First-principles data

With HISS, we obtain for a Cs2TlVSe4(100) slab (space group I-42m) (d_slab = 12.7 Å) an IP of 5.97 eV. With r2SCAN, we obtain for a Lu2Zr2O7(110) slab (space group C2/m) (d_slab = 5.4 Å) an IP of 6.78 eV. With HSE12, we obtain for an Al2S3(100) slab (space group C2/m) (d_slab = 7.4 Å) an IP of 7.11 eV. With r2SCAN, we obtain for a sheet of Pt2SSe3 (remark: doubtful) an IP of 6.19 eV. Calculations on the (001) surface of InGaAl2O6 (space group C2/c) (10.4 Å film) with TM yield an IP of 6.88 eV. Calculations on a 2D sheet of MgGeO3 (space group P21/m) (2-layer slab) with LDA yield an IP of 8.22 eV. Calculations on a Li3Ba2NbN4(001) slab (space group C2/c) (d_slab = 14.3 Å) with r2SCAN yield an IP of 3.06 eV. Calculations on a sheet of ZrSnS4 (space group Pmc21) (2 layers) with HLE17 yield an IP of 8.25 eV. Calculations on a sheet of PbO (space group P63mc) (1 layer) with r2SCAN yield an IP of 4.84 eV. With HISS, we obtain for the (010) surface of Cr2Ag2SbS6 (space group C2/m) (5.4 Å film) an IP of 5.57 eV. With GAM, we obtain for the (11-20) surface of Cd2Zn2S3Te (space group R3m) (10.1 Å film) an IP of 5.23 eV. Calculations on an AuAsTe(010) slab (space group Pnma) (d_slab = 9.0 Å) with HSE06 (remark: doubtful: this k-mesh is coarse for a metal) yield an IP of 4.99 eV. With vdW-DF3-opt2, we obtain for an ordered Mg0.2Cd0.8Se(010) slab (space group Cm) (d_slab = 8.6 Å) an IP of 5.97 eV. With r²SCAN+SOC, we obtain for the (001) surface plane of YLF (LiYF4) (d_slab = 8.0 Å) an IP of 9.19 eV. With HSE06, we obtain for a SrSnS2(010) slab (space group P21/m) (d_slab = 8.3 Å) an IP of 4.79 eV. Calculations on a Cu2SnS3(110) slab (space group Cmc21) (d_slab = 11.4 Å) with HSE06 yield an IP of 5.77 eV. Measurements on Cu2SnS3 (Cc) find an ionisation energy of 5.18 eV (powder, photoemission yield spectroscopy). With LDA, we obtain for a cubic Zr2C(001) slab (d_slab = 4.7 Å) an IP of 3.31 eV. Calculations on a Cs2PtHgBr6(100) slab (space group I4/mmm) (d_slab = 11.7 Å) with HSE12 yield an IP of 6.66 eV. Calculations on the (110) surface of GeSi2 (space group I41/amd) (5.5 Å film, hydrogen-capped) with PBEsol (remark: doubtful: the cells may differ in a second way, such as a distortion that only some of them made, so their differences needn't come from the stated change) yield an IP of 5.27 eV. Calculations on a low-cristobalite AlPO4(110) slab (d_slab = 10.2 Å) with LAK yield an IP of 8.52 eV. With r²SCAN+D3(BJ)-ATM, we obtain for the (11-20) surface of MgCd2Zn2Se5 (space group R3m) (6.2 Å film) an IP of 5.93 eV. Calculations on a KCrOsO6(11-20) slab (space group P312) (d_slab = 10.2 Å) with HSE06 (remark: not the ground state; doubtful: this k-mesh is coarse for a metal) yield an IP of 6.38 eV. Calculations on an In4GaP4As(100) slab (space group Imm2) (d_slab = 8.2 Å) with HSEsol yield an IP of 5.51 eV. With PBEsol, we obtain for a ScIn3GaN5(11-20) slab (space group R3m) (d_slab = 6.9 Å) an IP of 4.95 eV. With r2SCAN, we obtain for a Cs2Ge3Te5(010) slab (space group C2/m) (d_slab = 4.3 Å) an IP of 4.40 eV. Calculations on a 2D sheet of ZrSe2 (space group R-3m) (1L) with vdW-DF-cx yield an IP of 5.69 eV. In experiments on ZrSe2 (P-3m1), the ionisation energy is 6.12 eV (single crystal, (001) face, photoemission). With HSE12s, we obtain for a Ba2V2O7(110) slab (space group C2/m) (d_slab = 12.3 Å) an IP of 6.94 eV. Calculations on a VAlF5(001) slab (space group Immm) (d_slab = 3.8 Å) with r²SCAN+D3(BJ)-ATM yield an IP of 7.72 eV. With r2SCAN, we obtain for an In2Ga2BAs5(010) slab (space group Cm) (d_slab = 7.9 Å) an IP of 5.12 eV. With LDA, we obtain for a 2D sheet of AsP an IP of 5.97 eV. With optB88-vdW, we obtain for a 2D sheet of ordered HfS1.5Se0.5 (space group Pm) (4-layer slab) (remark: doubtful) an IP of 6.16 eV. With BEEF-vdW, we obtain for an ordered AlP0.5Sb0.5(110) slab (space group I-42d) (d_slab = 6.2 Å) an IP of 5.37 eV.